{"compound": "tetragonal Ni6SiSb", "space_group": "No. 123", "method": "HISS", "lowest optical-branch frequency at the BZ center (negative for an imaginary mode) [cm^-1]": 123.2}
{"compound": "Lu4S4TeSe", "space_group": "C2/m", "method": "LDA", "theoretical band-gap energy [eV]": 1.6}
{"compound": "orthorhombic RhAuAg4", "space_group": "No. 47", "method": "BLYP", "DOS near EF (about ±0.2 eV) [states/eV per atom]": 0.589, "spin polarization near the Fermi level [%]": -27.21, "maximum site-projected spin moment [μ_B]": 0.412}
{"compound": "tetragonal LiO", "space_group": "No. 136", "system": "+1.6% strain applied along the [100] axis", "method": "PBEsol", "theoretical Eg^dir [eV]": 3.570, "measured": "unstrained LiO (P63/mmc): optical gap = 3.0 eV (powder, 295 K, UV/Vis diffuse reflectance)"}
{"compound": "tetragonal LaAuZnGa2", "space_group": "No. 119", "system": "in the LaCuZnGa2 lattice", "method": "PBEsol", "basal-plane ρe-ph at room temperature [micro-ohm cm]": 16.12, "300 K lattice-scattering resistivity along c [micro-ohm cm]": 12.70, "λep": 0.384, "mean free path of electrons at room temperature [nm]": 9.421}
{"compound": "monoclinic Ag2CdSnTe3Se", "space_group": "No. 8", "method": "HSE06", "theoretical Eg^dir [eV]": 0.528}
{"compound": "orthorhombic K2AgSb", "space_group": "No. 63", "system": "-1.5% strain applied along the [100] axis", "method": "PBEsol", "lowest optical-branch frequency at the BZ center (negative for an imaginary mode) [cm^-1]": 58.05}
{"compound": "La3AlO", "space_group": "Pm-3m", "system": "+3.38% shear strain between [110] and [001]", "method": "PBEsol", "lowest optical-branch frequency at the BZ center (negative for an imaginary mode) [cm^-1]": 87.15}
{"compound": "MgPd3Au2", "space_group": "P-3m1", "system": "on the lattice of MgPd3Cu2", "method": "PBEsol+SOC", "theoretical band-gap energy [eV]": 0.0}
{"compound": "cubic ordered Sc0.75Al0.25N", "space_group": "No. 221", "method": "r²SCAN", "remark": "without LO-TO splitting", "ω_max(Γ) [cm^-1]": 579}
{"compound": "LaAgAu3", "space_group": "Imm2", "method": "r²SCAN", "DOS near EF (about ±0.4 eV) [states/eV per atom]": 0.371, "largest normal-mode wavenumber at the simulation cell's Brillouin-zone center [cm^-1]": 179.0}
{"compound": "tetragonal Sc2PdSi2", "space_group": "No. 127", "method": "PET-OMAD-S (machine-learned potential)", "lowest optical-branch frequency at the BZ center (negative for an imaginary mode) [cm^-1]": 85.97}